Computed values

We ran HSE on Ta4NbAs2P3 (P63/mmc) and found that its calculated energy gap is 0.0 eV.
When kesterite Cu2ZnSnS4 is calculated with HSE, the calculated energy gap is 1.3 eV.
When VOIBr6 (P-1, no. 2) is calculated with HSE, the calculated energy gap is 2.1 eV.
We ran GGA-PBE on K3Nb2W2O12 (P-4m2, no. 115) and found that its calculated energy gap is 0.0 eV.
We ran r²SCAN on GdB2 (C2/m) and found that its calculated energy gap is 0.0 eV.
We ran r2SCAN+rVV10 on InTeF7 (P21, no. 4) and found that its calculated energy gap is 4.3 eV.
When NaLaO2 (I41/amd, no. 141) is calculated with G0W0 with spin-orbit coupling, the calculated energy gap is 5.2 eV.
We ran r2SCAN+rVV10 on ScCr2NbS6 (R-3, no. 148) and found that its calculated energy gap is 0.1 eV.
When Li2YScO4 (P2/c, no. 13) is calculated with DD-r2SCANH with spin-orbit coupling, the calculated energy gap is 7.4 eV.
We ran r2SCAN+rVV10 on ZrCl3 (Pnna) and found that its calculated energy gap is 0.1 eV.
When YFeB4 (Cmmm, no. 65) (treated as non-magnetic) is calculated with r²SCAN, the calculated energy gap is 0.0 eV.
We ran HSE on KNaSc2Te4 (R-3m) and found that its calculated energy gap is 1.5 eV.
We ran HSE on Tl2Ag2SiS4 (Fddd, no. 70) and found that its calculated energy gap is 2.1 eV.
We ran HSE on NaAgO (Cmme) and found that its calculated energy gap is 2.0 eV.
We ran GGA-PBE on Rb2O (P42/mnm, no. 136) (treated as non-magnetic) and found that its calculated energy gap is 0.2 eV.
As measured, BiI (C2/m) has a band gap of 0.12 eV (at 316 K, by angle-resolved photoemission, on a single crystal). We ran HSE on beta-BiI (C2/m, no. 12) and found that its calculated energy gap is 1.2 eV.
We ran r2SCAN+D4 on SO2F2 (P41212, no. 92) and found that its calculated energy gap is 7.0 eV.
When YbAs2O4Cl (P21/c, no. 14) is calculated with r²SCAN, the calculated energy gap is 0.0 eV.
When CsNaO (P4/nmm, no. 129) is calculated with HSE, the calculated energy gap is 2.6 eV.
When AuTeBr7 (P1, no. 1) is calculated with HSE, the calculated energy gap is 1.8 eV.
When Be3(SO4)2Cl2 (I-4, no. 82) is calculated with HSE, the calculated energy gap is 8.2 eV.
When Ba4BeHgAs4 (C2/m, no. 12) is calculated with HSE, the calculated energy gap is 0.9 eV.
We ran GW (G0W0@HSE06) on TlInCl2 (P21/m, no. 11) (start: HSE06) and found that its calculated energy gap is 3.0 eV.
When K5NaS3 (I-4m2, no. 119) is calculated with HSEsol, the calculated energy gap is 3.3 eV.